Simulation summary

compound  symmetry  case  theory  remark  result  experiment
Au2SnSb  R-3m  -  GGA-PBEsol  -  average volume per atom 22.5 Å3/atom  -
ordered Cs2Zn0.5Cd0.5SbH  Pm  uniaxial [001] strain of +1%  PBEsol0  -  calculated direct band gap 2.517 eV  -
SbNS2Cl6  Immm  -  rev-vdW-DF2  -  calculated electronic band gap 1.18 eV  -
cubic perovskite PbTiO3  -  -  TPSS  -  energy at which optical absorption first reaches 10 per micrometre 2.697 eV; optical reflectivity at a wavelength of 589 nm 28.40 %; refractive index n (λ = 589 nm) 3.282; 589 nm extinction coefficient 0.021; refractive index n (λ = 193 nm) 2.476; 193 nm extinction coefficient 1.907  PbTiO3 (P4mm): refractive index = 2.6977 (at 589 nm)
SeO3  Cmcm  -  r2SCAN+D3(BJ)  -  average volume per atom 18.9 Å3/atom  SeO3 (P-421c): volume = 15.32 Å³/atom (diffraction)
CaF2  P6_3/mmc  pressurized to 8 GPa  HSE  -  unit cell dimension a 3.833 Å; lattice parameter c 5.294 Å; density 3.850 g/cm^3; ⟨dNN⟩ 2.335 Å; min. F–1NN distance 2.213 Å; longest F–X distance (X = first-shell neighbor) 2.647 Å  CaF2 (cubic, Fm-3m) at ambient pressure: density = 3.18 g/cm³ (293 K)
Pt5CuP  P4/mmm  -  GGA-PBEsol  without LO-TO splitting  ω_max(Γ) 352 cm⁻¹  -
Zr2CoGe2  C2/m  pressurized to 15 GPa  r²SCAN  -  unit cell dimension a 9.643 Å; b 3.857 Å; lattice parameter c 9.355 Å; density 8.314 g/cm^3; ⟨dNN⟩ 2.444 Å  -
RhPt5Al4  P4/mmm  -  r²SCAN  -  calculated electronic band gap 0.00 eV  -
TaPt3S3Se5  P3m1  -  MS0  -  electronic density of states near the Fermi level (within about 0.4 eV) 0.315 states/eV per atom  -
ZrCoPtAl  F-43m  -  WC  -  electronic density of states near the Fermi level (within about 0.2 eV) 0.751 states/eV per atom; mean carrier speed at the Fermi energy 2.760 10⁵ m/s; near-EF spin polarization -18.53 %; largest single-site spin moment (m_max) 1.280 μ_B  -
Hg2SeTe  I-42m  -  MACE-MPA-0 (machine-learned potential)  -  energy per atom referenced to the P-4m2-ordered phase with 33% unlike pairs -1.614 meV atom⁻¹  -